DFT results

CrO8SbV2 in C2/m by HSE06 hybrid DFT -> calculated E_g 2.3 eV
LaH(CN2) in P21/m by DFT (PBEsol) -> calculated E_g 2.9 eV
BeSiC in Cmcm by HSE06 hybrid DFT -> calculated E_g 0.0 eV
SiNBr in Iba2 by HSE06 hybrid DFT -> calculated E_g 5.6 eV
TeO2 in P42/mbc by HSE06 hybrid DFT -> calculated E_g 4.9 eV [experimental value: TeO2 (P43212): band gap 3.69 eV (powder, 295 K, diffuse reflectance)]
AlAuS2 in P3221 by r2SCAN+rVV10 -> calculated E_g 2.1 eV
CCr2Ru2 in P-3m1, no spin by r2SCAN meta-GGA -> calculated E_g 0.0 eV
Ba3Ge7S17 in P1 by HSEsol -> calculated E_g 2.6 eV
artroeite (AlF3H2O2Pb) by HSE06 hybrid DFT -> calculated E_g 5.9 eV
V2SeS in P-6m2 by r2SCAN+rVV10 -> calculated E_g 1.1 eV
SbTe4Tl3 in I-43m by HSE06 hybrid DFT -> calculated E_g 0.1 eV
NaO2Tb in C2 by HSE06 hybrid DFT (remark: 4f levels left out) -> calculated E_g 5.6 eV